formula; space group; functional; remark; result; measured
BaNi4O8; R-3m; r2SCAN+U; without LO-TO splitting; top optical phonon 650 cm-1; -
Hf3GeC; Cmcm; r²SCAN; -; phonon-limited resistivity at 300 K 28.4 μΩ cm; -
trigonal ordered Mg0.125Zn0.875O; P3m1; r2SCAN+rVV10; without LO-TO splitting; top optical phonon 563 cm-1; -
monoclinic SnMgAsP; Cc; HSE; -; net moment 0.00 μB/atom; -
cubic Ni2Ti; Fd-3m; GGA-PBEsol; -; energy of formation -0.38 eV/atom; -
tetragonal Ag6BaGe2 (112) surface; P4/mmm; r2SCAN+rVV10; -; surface energy 0.98 J/m2; -
monoclinic Sc3YO6; P2_1/m; r2SCANh; -; "electronic permittivity 4.28; lowest optical vibration at Γ 95 cm⁻¹; highest vibration at Γ, with the longitudinal shift 730 cm⁻¹"; -
hexagonal Pb3NiLu5; P6_3/mcm; r²SCAN; -; energy of formation -0.55 eV/atom; -
CuCrO2; R-3m; r2SCAN+U; -; volume 10.9 Å³/atom; volume 10.91 Å³/atom (diffraction)
triclinic Nb4CuLi3O12; P1; r²SCAN; without LO-TO splitting; top optical phonon 872 cm-1; -
cubic Ti8CN7; Fm-3m; r²SCAN; -; net moment 0.00 μB/atom; -
rhombohedral GaCdAsS; R3m; PBEsol, with HSE06's band energies; -; "weighted electron mobility 86 cm²/(V s); electron mobility along c, where the crystal is tetragonal, trigonal or hexagonal 2300 cm²/(V s)"; -
tetragonal ordered Hg0.25Cd0.75Te; I-42m; Boltzmann equation in r2SCAN+rVV10; -; "share of the lattice thermal conductivity that is tunnelling between modes at 300 K by the Boltzmann equation in r2SCAN 8.10 %; ratio of the best direction's lattice thermal conductivity to the worst's at 300 K by the Boltzmann equation in r2SCAN 1.01; lattice thermal conductivity in its worst direction at 300 K by the Boltzmann equation in r2SCAN 1.23 W/(m K); mean width of the phonons, as a share of their frequency, at 300 K by the Boltzmann equation in r2SCAN 4.32 %; mean lattice thermal conductivity in r2SCAN with dispersion forces at 300 K 1.24 W/(m K)"; -
monoclinic Tb14Pb3Se24; C2; r2SCAN+rVV10; -; "density 7.85 g/cm³; energy above competing phases 44 meV/atom"; -
orthorhombic NiCrO4 (nickel chromate); Cmcm; r²SCAN; -; energy of formation -1.65 eV/atom; -
tetragonal Zn2GeSiAs4 (211) surface; I-4; r²SCAN; -; surface energy 0.81 J/m2; -